tetragonal KO2 (I4/mmm): theory against experiment

### Lattice constant a
| source | value | notes |
|---|---|---|
| measured | 4.033 Å | X-ray diffraction |
| measured | 4.033 Å | diffraction |
| LDA | 3.733 Å | calculated |
| rev-vdW-DF2 | 3.868 Å | calculated |
| PBE+D3 | 3.901 Å | calculated |
| vdW-DF2 | 3.932 Å | calculated |
| revPBE+D3 | 3.964 Å | calculated |
| r²SCAN | 3.861 Å | calculated |
| vdW-DF-cx | 3.879 Å | calculated |
| revPBE | 4.088 Å | calculated |
| GGA-PBEsol | 3.856 Å | calculated |
| RPBE | 4.111 Å | calculated |
| GGA-PBE | 3.964 Å | calculated |
| BEEF-vdW | 4.018 Å | calculated |
| optB88-vdW | 3.857 Å | calculated |
| BLYP | 4.014 Å | calculated |

### Volume
| source | value | notes |
|---|---|---|
| measured | 18.16 Å³/atom | diffraction |
| AM05 | 17.16 Å³/atom | calculated |
| HSE06+D3 | 16.7 Å³/atom | calculated |
| PBE0 | 17.74 Å³/atom | calculated |
| revTPSS | 17.69 Å³/atom | calculated |
| HSE | 17.76 Å³/atom | calculated |
| r²SCAN+D3 | 16.42 Å³/atom | calculated |
| GGA-PBEsol | 16.33 Å³/atom | calculated |
| r²SCAN+D4 | 16.59 Å³/atom | calculated |
| GGA-PBE | 17.72 Å³/atom | calculated |
| vdW-DF2 | 17.45 Å³/atom | calculated |
| r²SCAN | 16.47 Å³/atom | calculated |
| r²SCANh | 16.86 Å³/atom | calculated |
| LDA | 14.86 Å³/atom | calculated |
| PET-OMat (a learned potential that was trained on PBE), at its own relaxed structure and not DFT's | 17.92 Å³/atom | calculated |

### Lattice constant c
| source | value | notes |
|---|---|---|
| measured | 6.72 Å | C11a type, tetragonal |
| measured | 6.699 Å | diffraction |
| measured | 6.74 Å | CaC2 type |
| AM05 | 6.679 Å | calculated |
| revPBE+D3 | 6.785 Å | calculated |
| RPBE | 7.04 Å | calculated |
| rVV10 | 6.633 Å | calculated |
| LDA | 6.398 Å | calculated |
| BLYP | 6.832 Å | calculated |
| r²SCAN | 6.624 Å | calculated |
| GGA-PBE | 6.764 Å | calculated |
| GGA-PBEsol | 6.588 Å | calculated |
| vdW-DF-cx | 6.685 Å | calculated |
| optB86b-vdW | 6.655 Å | calculated |
| rev-vdW-DF2 | 6.658 Å | calculated |
| vdW-DF2 | 6.772 Å | calculated |
| optB88-vdW | 6.656 Å | calculated |

### Formation energy
| source | value | notes |
|---|---|---|
| measured | -283 kJ/mol, or -0.978 eV/atom | formation enthalpy, 298 K |
| measured | -284.9 kJ/mol, or -0.9843 eV/atom | formation enthalpy, 298.15 K |
| measured | -280.3 kJ/mol, or -0.9684 eV/atom | formation enthalpy, 298 K |
| measured | -561 kJ/mol for K2O4, or -0.969 eV/atom | formation enthalpy, 298.15 K |
| r²SCAN | -0.934 eV/atom | calculated |
| revPBE+D3 | -0.909 eV/atom | calculated |
| SCAN | -0.954 eV/atom | calculated |
| B3LYP | -0.919 eV/atom | calculated |
| PBE0 | -0.835 eV/atom | calculated |
| vdW-DF3-opt2 | -1.03 eV/atom | calculated |
| GGA-PBE | -0.866 eV/atom | calculated |
| rVV10 | -1.039 eV/atom | calculated |
| BLYP | -0.916 eV/atom | calculated |
| vdW-DF2 | -1.119 eV/atom | calculated |
| PET-OMATPES (a learned potential that was trained on r²SCAN), at its own relaxed structure and not DFT's | -0.957 eV/atom | calculated |
| r²SCANh | -0.927 eV/atom | calculated |
| HSE | -0.827 eV/atom | calculated |
| LDA | -1.116 eV/atom | calculated |

### Density
| source | value | notes |
|---|---|---|
| measured | 2.14 g/cm³ | - |
| measured | 2.158 g/cm³ | 293 K |
| measured | 2.16 g/cm³ | tetragonal |
| measured | 2.1 g/cm³ | - |
| r²SCAN | 2.39 g/cm³ | calculated |